Computed values

crystal, symmetry, case, theory, remark, result, measured
Mg2HfSiO6, Cc, -, AM05, doubtful, reciprocal of the direction-averaged inverse hole effective mass 2.872 m_e, -
InAl₅N₃As₃, "P3m1, trigonal", at p = 2 GPa, LDA, -, D(E) averaged from about 0.4 eV below to about 0.4 eV above E_F 0.206 states/eV per atom, -
ordered Ta₀.₅Nb₀.₅Al₃, "Cmmm, orthorhombic", -, MACE-MPA-0 (machine-learned potential), -, lowest Γ-point phonon frequency excluding acoustic modes (imaginary reported as negative) 128.0 1/cm, -
corundum-type Mg4Ta2O9, P-3c1, -, PBE, -, cell volume per atom 11.1 Å³/atom, volume 10.82 Å³/atom (diffraction)
Fe₄CoNi, "Amm2, orthorhombic", shear strain of +2.25% between the [010] and [100] directions, MEAM (force field), -, strain-induced change in total energy 2.425 meV/atom; shearing stress (τ) 2.970 GPa, -
LuBr₂, "Fm-3m, cubic", -, PBE, -, D(E) averaged from about 0.2 eV below to about 0.2 eV above E_F 0.864 states/eV per atom; ⟨v_F⟩ 3.708 10⁵ m/s, -
NaBS2, P21/c, -, PBE+D3, doubtful, electron band mass 1.01 m_e, -
CdInS₂Br, "C2/m, monoclinic", -, PET-OMAD-S (machine-learned potential), -, G_H 20.19 GPa; Hill Young's modulus E_H 51.59 GPa; Voigt-Reuss-Hill Poisson ratio ν_VRH 0.278; longitudinal sound speed in the polycrystalline material 3.557 km/s; isotropic aggregate V_S 1.974 km/s; Debye temperature derived from elastic moduli 227.6 K, -
ordered Ba₀.₅Sr₀.₅TiO₃, "P4mm, tetragonal", uniaxially strained by -0.8% along [110], SCAN, -, calculated band gap 2.26 eV, "Ba0.5Sr0.5TiO3 (alloy, Pm-3m): optical gap 3.96 eV (film)"
ordered In₀.₅Ga₀.₅AlO₃, "R32, rhombohedral", "R32 chemical order, 100% hetero-pairs", PBEsol, -, energy difference ΔE with respect to the R3 ordered configuration 29.79 meV/atom, -
BIn₃As₄, "Amm2, orthorhombic", -, PBEsol, -, cell volume per atom 24.2 Å³/atom, -
YNb, "Cm, monoclinic", -, MACE-MPA-0 (machine-learned potential), doubtful: it relaxed to a cell whose proportions differ from the given one's by over 8%, bulk elastic modulus 69 GPa, -
PtIrGe₂, "Pmc2₁, orthorhombic", -0.8% isotropic strain within the (001) plane, PBEsol, -, D(E) averaged from about 0.2 eV below to about 0.2 eV above E_F 0.162 states/eV per atom; strain-induced change in total energy 1.932 meV/atom; average of the two in-plane principal stresses (tension taken as positive) -2.350 GPa, -
HfZrO4, Pmmn, "-3% biaxial strain in the (001) plane, other dimensions held", revTPSS, -, reciprocal of the direction-averaged inverse hole effective mass 1.010 m_e, -
Mn₂FeCo, "Immm, orthorhombic", +0.8% isotropic strain within the (001) plane, PBEsol, -, degree of spin polarisation around E_F 35.82 %; average of the two in-plane principal stresses (tension taken as positive) 3.359 GPa, -
CsSrF3, Pm-3m, -, RPBE+D3, -, calculated band gap 6.79 eV, -